[DFT (PBEsol)] rhombohedral MoAlN2 [R-3m, #166]: volume = 9.0 Å³ per atom
[DFT-LDA] hexagonal indium monotelluride [P-6m2, #187]: volume = 34.3 Å³ per atom; vs expt.: InTe (Fm-3m): volume 29.22 Å³/atom (diffraction)
[PET-OMAD-S (machine-learned potential)] orthorhombic MnTaZr [Imma, #74]: volume = 16.7 Å³ per atom
[DFT-LDA] tetragonal ZnSn2Pb3S6 [P4mm, #99], P = 0.5 GPa: volume = 22.7 Å³ per atom
[r2SCAN meta-GGA] orthorhombic Sn5C3Ge2 [Imm2, #44]: volume = 20.4 Å³ per atom
[PET-OMat-S (machine-learned potential)] monoclinic AlIn3Sc2N6 [Cm, #8]: volume = 11.8 Å³ per atom
[GFN1-xTB (tight binding)] trigonal AlIn5P6 [P3m1, #156]: volume = 25.7 Å³ per atom
[GFN1-xTB (tight binding)] trigonal Sn7Si [P3m1, #156], (0001)-plane biaxial strain: -0.75%: volume = 32.3 Å³ per atom
[DFT (PBEsol)] GaAlO3 [Cm], -1.6% biaxial strain in the (100) plane: volume = 9.9 Å³ per atom
[DFT (PBE)] cubic antimony [Pm-3m, #221], P = 0.5 GPa: volume = 29.7 Å³ per atom; vs expt.: Sb (Pm-3m) at ambient pressure: volume 31.55 Å³/atom (diffraction)
[DFT (PBE)] enargite Cu3AsS4: volume = 18.8 Å³ per atom; vs expt.: volume 18.27 Å³/atom (diffraction)
[DFT (PBEsol)] hexagonal Sn3Sb4 [P6_3/m, #176], P = 3 GPa: volume = 25.1 Å³ per atom
[DFT (PBEsol)] ilmenite-type zinc metastannate [R-3, #148]: volume = 11.4 Å³ per atom
[DFT-LDA] cubic aluminum arsenide, (001)-plane biaxial strain: -1.5%: volume = 22.3 Å³ per atom; vs expt.: unstrained AlAs (F-43m): volume 22.67 Å³/atom (diffraction)
[SevenNet-l3i5 (machine-learned potential)] tetragonal Ni6CoMn [P4/mmm, #123], ε_[001] = -0.5%, uniaxial: volume = 11.1 Å³ per atom
[DFT-LDA] rhombohedral GaZn4CdOs2 [R-3m, #166], P = 4 GPa: volume = 13.5 Å³ per atom
[DFT (PBEsol)] tetragonal RuSr2O2S2 [I4/mmm, #139]: volume = 17.0 Å³ per atom
[DFT (PBEsol)] trigonal lanthanum scandate [P3m1, #156]: volume = 13.6 Å³ per atom; vs expt.: LaScO3 (Pnma): volume 13.31 Å³/atom (diffraction)
[PET-OMAD-S (machine-learned potential)] trigonal Na6S5O [P31m, #157], (0001)-plane biaxial strain: +1.2%: volume = 21.1 Å³ per atom
[MACE-MPA-0 (machine-learned potential)] orthorhombic Pd4PtFeMn2 [Pmm2, #25] (remark: not the ground state): volume = 14.9 Å³ per atom
[Tersoff (force field)] 14H-silicon carbide, ε_[11-20] = +0.8%, uniaxial: volume = 10.1 Å³ per atom; vs expt.: unstrained SiC (P3m1): volume 10.35 Å³/atom (diffraction)
[DFT (PBEsol)] tetragonal SnIn2Ag3 [P4/mmm, #123], ε_[100] = +0.75%, uniaxial: volume = 20.2 Å³ per atom
[GFN1-xTB (tight binding)] rhombohedral Co4GeSi3 [R3, #146], ε_[11-20] = -1%, uniaxial: volume = 11.6 Å³ per atom
[PBE+D3(BJ)] 2H-tungsten diselenide, P = 2 GPa: volume = 19.2 Å³ per atom; vs expt.: WSe2 (P63/mmc) at ambient pressure: volume 20.15 Å³/atom (diffraction)